Calculated properties

Ti6PdIn in Pm-3, Co-for-Pd substitution, substitution level 1/4
functional: GGA-PBEsol
DOS within ~0.4 eV of EF: 1.300 states/eV per atom

Co2B in I4/mcm
functional: GGA-PBEsol
DOS within ~0.4 eV of EF: 1.057 states/eV per atom
spin polarization near EF: -47.59 %
largest single-site spin moment (m_max): 0.961 μ_B
expt.: ordered moment 0.8 μB (tetragonal CuAl2-type, for Co)

In3Te4 in R-3m, Al-for-In substitution (site 1 of 2), substitution level 1/12
functional: HSE06+D3(BJ)
remark: doubtful
DOS within ~0.4 eV of EF: 0.198 states/eV per atom

Mo2Ga2C in P63/mmc, O-for-C substitution, doped with 12.5% oxygen
functional: HSE
DOS within ~0.4 eV of EF: 0.282 states/eV per atom

ζ′-Au5Sn, Sc-for-Sn substitution, substitution level 1/4
functional: GGA-PBEsol
DOS within ~0.4 eV of EF: 0.311 states/eV per atom

Au5Cu3 in P4/mmm, Ag-for-Cu substitution (site 1 of 2), doped with 8.33% silver
functional: LDA
DOS within ~0.4 eV of EF: 0.292 states/eV per atom

alpha-Ta2C in P-3m1, Gd substituting for Ta, 1 in 18
functional: PBEsol+SOC
DOS within ~0.4 eV of EF: 0.398 states/eV per atom
total spin magnetic moment of the cell: 7.244 μ_B
largest single-site spin moment (m_max): 6.759 μ_B
magnitude of the largest atomic orbital magnetic moment: 0.004 μ_B

VMo3Ru12 in Imm2
functional: GGA-PBEsol
DOS within ~0.4 eV of EF: 1.051 states/eV per atom
GH: 171.2 GPa
Young's modulus (Voigt–Reuss–Hill average): 436.3 GPa
ω_max(Γ) of the simulation cell: 247.0 cm⁻¹
mixing energy relative to VRu3 and MoRu3 in the P63/mmc structure: 6.513 meV/atom
Poisson's ratio (Voigt–Reuss–Hill average): 0.274

Pt3Ag4 in R3, Mg-for-Ag substitution (site 1 of 2), substitution level 1/16
functional: GGA-PBEsol
DOS within ~0.4 eV of EF: 0.620 states/eV per atom

SrCu4As2 in P42/mnm
functional: GGA-PBEsol
DOS within ~0.4 eV of EF: 0.255 states/eV per atom

MgIn5Se8 in I-4m2, neutral Se vacancy defect (next to 3 In and 1 Mg), 28-atom simulation cell
functional: LDA
DOS within ~0.4 eV of EF: 0.202 states/eV per atom

L10 NiPt
functional: HSE
DOS within ~0.4 eV of EF: 0.349 states/eV per atom
spin polarization near EF: -36.91 %
largest single-site spin moment (m_max): 1.325 μ_B
expt.: Ni0.5Pt0.5 (alloy, Fm-3m): ordered moment 0.28 μB (for Ni, magnetic diffuse neutron scattering)

AuAg8In3 in P3m1
functional: HSE12
remark: doubtful
DOS within ~0.4 eV of EF: 0.186 states/eV per atom

Nb13Au3 in Pmmm
functional: HISS
DOS within ~0.4 eV of EF: 0.813 states/eV per atom

Pd5Al6 in C2/m
functional: vdW-DF3-opt1
DOS within ~0.4 eV of EF: 0.313 states/eV per atom

Hf2V3Rh in R-3m
functional: HISS
DOS within ~0.4 eV of EF: 0.399 states/eV per atom

Ag5CuAl4 in Pm, neutral Ag-on-Al antisite (site 4 of 4), 40-atom simulation cell
functional: HSE
DOS within ~0.4 eV of EF: 0.220 states/eV per atom

Sc12Ga2AlZn in Imm2
functional: r²SCAN
DOS within ~0.4 eV of EF: 1.270 states/eV per atom
mixing energy relative to Sc6GaAl and Sc6GaZn in the P-6m2 structure: 0.155 meV/atom

Pd3AuP8 in R-3, neutral O interstitial, 24-atom cell
functional: GGA-PBEsol
DOS within ~0.4 eV of EF: 0.320 states/eV per atom

Cu15In4 in P4/mmm, Pb-for-In substitution (site 1 of 2), doped with 12.5% lead
functional: r2SCAN+rVV10
remark: doubtful
DOS within ~0.4 eV of EF: 0.324 states/eV per atom

Co2HfSi2 in I4/mmm
functional: OFR2
DOS within ~0.4 eV of EF: 0.530 states/eV per atom

BaNbP2O8 in C2/m, neutral O self-interstitial, 36-atom simulation cell
functional: HISS
DOS within ~0.4 eV of EF: 0.108 states/eV per atom

Y2Sc2BiTe3 in Cmmm
functional: LAK
DOS within ~0.4 eV of EF: 0.634 states/eV per atom

Y5Si3 in P63/mcm
functional: HSE
DOS within ~0.4 eV of EF: 0.429 states/eV per atom